Calculated properties

At the PBE level, Co3Rh (Cmmm) (+1.6% (010) biaxial strain, out-of-plane dimension fixed) shows an average nearest-neighbor distance ⟨dNN⟩ of 2.577 Å, a min. Co–1NN distance of 2.577 Å and a maximum distance from Co to its first-shell neighbors of 2.627 Å.

According to PBE+D3, N2SnZn (P-4m2) has a bulk elastic modulus of 128 GPa.

At the PBEsol level, Ti4V3MoN4 (Pmm2) (-1.5% biaxial strain in the (010) plane) shows a maximum distance from N to its first-shell neighbors of 2.111 Å and a strain along the (010) plane normal of 0.752 %.

According to r2SCAN, HfMo2Si2Zr (Pmc2_1) ((001) in-plane biaxial strain of +0.8%) has an average DOS within approximately ±0.4 eV of the Fermi level of 0.429 states/eV per atom, a strain energy Es of 2.107 meV/atom and a mean biaxial stress (tension positive) of 2.619 GPa.

At the HSE06@PBE level, Cl4CsLa (R-3m) (remark: doubtful: the k-points may have missed a band edge, or a crossing of bands) shows a computed Eg of 7.90 eV.

At the SevenNet-l3i5 (machine-learned potential) level, Nb2ZrO6 (Immm) (-1.5% biaxial strain in the (001) plane) shows a strain energy Es of 4.372 meV/atom and a mean biaxial stress (tension positive) of -4.350 GPa.

At the r2SCAN+D3(BJ) level, AlPS4 (I222) (+2.4% biaxial strain in the (001) plane) (remark: without LO-TO splitting) shows a highest-frequency Γ mode without LO–TO splitting of 580 cm-1.

At the PBE+D3(BJ) level, MoReS4 (Cm) shows a min. Mo–1NN distance of 2.398 Å and a maximum distance from Mo to its first-shell neighbors of 2.444 Å.

At the r2SCAN level, Zr2CTe (P63/mmc) shows an average DOS within approximately ±0.2 eV of the Fermi level of 0.227 states/eV per atom.

According to PBE+D3, rock-salt CaS (Fm-3m) (at 3 GPa) has an atomic volume of 21.8 Å3/atom. As measured, CaS (Fm-3m) at ambient pressure has a volume of 23.03 Å³/atom (diffraction).

At the MACE-MPA-0 (machine-learned potential) level, Co2RuSi6 (P-3m1) shows a bulk elastic modulus of 173 GPa.

At the PBEsol level, GaO3Sc (R-3c) shows an atomic volume of 11.5 Å3/atom.

At the HSE06 level, PbGeSiO6 (P2) (on the lattice of SnGeSiO6) shows a computed Eg of 3.09 eV.

According to HSEsol, Ca3SiSe (P3m1) has a computed minimum direct energy gap of 1.431 eV.

According to LDA, nitratine (NaNO3) (R-3c) (at 8 GPa) (remark: doubtful) has a harmonic mean of the directional hole effective masses of 6.512 m_0.

At the PBEsol level, Pb2HfTiO6 (Amm2) shows a cell length a of 7.922 Å, a b lattice parameter of 5.733 Å, a cell parameter along the c axis of 5.874 Å, a mass per unit volume of 9.171 g/cm3 and an average nearest-neighbor distance ⟨dNN⟩ of 2.018 Å.

According to SevenNet-l3i5 (machine-learned potential), IrCoNiSi6 (Imm2) has a softest optical mode frequency at q = 0 (negative if unstable) of 84.09 cm-1.

At the r2SCAN level, N6TiV2W3 (Imm2) ([001] axis strained by +3%, remaining dimensions unchanged) shows an average DOS within approximately ±0.4 eV of the Fermi level of 0.364 states/eV per atom, a strain energy Es of 16.82 meV/atom and a uniaxial stress (tension positive) of 18.54 GPa.

According to rev-vdW-DF2, Ga3Sb2As (P3m1) (-0.75% biaxial strain in the (0001) plane) has an average DOS within approximately ±0.2 eV of the Fermi level of 0.032 states/eV per atom.

According to PBE, Si5C3Ge2 (Imm2) (+3% uniaxial strain along [001], other dimensions held) has an average DOS within approximately ±0.2 eV of the Fermi level of 0.159 states/eV per atom, a strain energy Es of 7.911 meV/atom and a uniaxial stress (tension positive) of 6.143 GPa.

According to r2SCAN, NbO5Ta (P2/m) (+2.4% (001) biaxial strain, out-of-plane dimension fixed) (remark: doubtful) has a harmonic mean of the directional hole effective masses of 5.022 m_0.

At the r2SCAN level, B4V3 (Immm) ((001) in-plane biaxial strain of +1.6%) shows an atomic volume of 8.7 Å3/atom. Measurements on unstrained B4V3 (Immm) find a volume of 8.52 Å³/atom (diffraction).

At the PW91 level, a freestanding sheet of PtS2Se2Sn shows a conduction band minimum below the vacuum level of 4.65 eV.

According to MACE-MPA-0 (machine-learned potential), I2KO8Rb (R-3m) (remark: without LO-TO splitting) has a highest-frequency Γ mode without LO–TO splitting of 809 cm-1.

At the SCAN level, a freestanding sheet of SSeSn2 (in the Ge2SSe lattice) shows a conduction band minimum below the vacuum level of 3.12 eV.

At the r2SCAN level, CTa (Fm-3m) (in the VC lattice) shows an average DOS within approximately ±0.2 eV of the Fermi level of 0.243 states/eV per atom and a Fermi-surface average of vF of 11.55 10⁵ m/s.

According to PBEsol, NaRu3Si2 (P6/mmm) has a mass per unit volume of 6.681 g/cm3, an average nearest-neighbor distance ⟨dNN⟩ of 2.544 Å, a cell length a of 5.466 Å, a cell parameter along the c axis of 3.673 Å and a mean Na-site bond distance (CN = 20) of 3.290 Å.

According to r2SCAN, AgFeInF6 (P321) has a largest atomic spin magnetic moment of 3.730 Bohr magnetons.

At the PW91 level, a freestanding sheet of MoNbS4 (ΔL/L0 = +1.5% along the in-plane direction orthogonal to a shortest lattice vector, other dimensions clamped) shows a work function Φ of 6.06 eV.

According to PBEsol, CaCH2O3Cl (C2/m) ((001) in-plane biaxial strain of -1%) (remark: doubtful) has a harmonic mean of the directional hole effective masses of 2.658 m_0.

According to PET-OMat-S (machine-learned potential), Si11Sn (C2) has a bulk elastic modulus of 81 GPa.

According to PBE, SC16 AsGa (pressurized to 1.5 GPa) has an atomic volume of 21.6 Å3/atom. When AsGa (F-43m) at ambient pressure is measured, the volume is 22.59 Å³/atom (diffraction).